When KNaCr2Se4 (space group C2/m, no. 12) (AFM, alternating (010) planes) is calculated with PBEsol, the net moment is 0.0 μB per atom.
When LaBiAl2O6 (space group I-42m, no. 121) (-0.5% [001] uniaxial strain) is calculated with PBE, the calculated band gap is 2.4 eV.
When ordered WS1.25Se0.75 (space group Pm, no. 6) (+0.5% (001) biaxial strain) is calculated with PBE+D3(BJ), the longest distance from Se to its first shell of neighbours is 2.533 Å and the strain normal to the (001) plane is -0.173 %.
We ran PBEsol on W3Hf5Si6Ge2 (space group Pmm2, no. 25) and found that its density of states within about 0.4 eV of the Fermi level is 0.448 states/eV per atom.
We ran SevenNet-l3i5 (machine-learned potential) on CrF3 (space group R-3c, no. 167) (+1.2% (0001) biaxial strain) and found that its volume is 13 Å³ per atom.
When rock-salt RbF (-1% (110) biaxial strain) is calculated with RPBE+D3, the volume is 25 Å³ per atom. Measurements on unstrained RbF (Fm-3m) find a volume of 22.43 Å³/atom (diffraction).
When NbW2CN2 (space group P-6m2, no. 187) (-0.8% (0001) biaxial strain) is calculated with PBEsol, the volume is 10 Å³ per atom.
We ran LDA on C15 ZrZn2 (space group Fd-3m) (at 4 GPa) and found that its calculated band gap is 0.0 eV. In experiments on ZrZn2 (cubic Laves, MgCu2 type, Fd-3m) at ambient pressure, the band gap is 0 eV (a metal, no gap).
We ran PBE on HfZrO4 (space group P-4m2) (-0.5% biaxial strain in the (001) plane) and found that its strain normal to the (001) plane is 0.215 %.
We ran PET-OMat-S (machine-learned potential) on Fe4PtNi3 (space group P4/mmm, no. 123) ([001]–[110] shear strain: +4.5%) and found that its energy relative to the unstrained cell is 9.055 meV/atom and its shear stress is 5.388 GPa.
When a sheet of GaTe is calculated with optB88-vdW (remark: without LO-TO splitting), the top optical phonon is 285 cm⁻¹.
When Zr2AgC (space group P63/mmc, no. 194) is calculated with LDA (remark: doubtful: it includes the strain energy of another functional's geometry), the energy of formation is -0.5 eV per atom.
We ran PBE+D3(BJ) on ordered Si1.5Ge0.5C (space group P3m1, no. 156) and found that its volume is 13 Å³ per atom.
When ordered Mg0.5Zn0.5O (space group R-3m, no. 166) (+1% [1-100] uniaxial strain) is calculated with rigid-ion Morse (force field), the lowest optical phonon at the zone centre (negative if imaginary) is 187.7 cm⁻¹.
We ran GFN1-xTB (tight binding) on ordered InP0.25As0.75 (space group Pmm2, no. 25) (+3.6% biaxial (001) strain at constant perpendicular cell length) and found that its lowest optical phonon at the zone centre (negative if imaginary) is 38.03 cm⁻¹.
When CoBi2SnO6 (space group R3) is calculated with PBEsol, the volume is 13 Å³ per atom.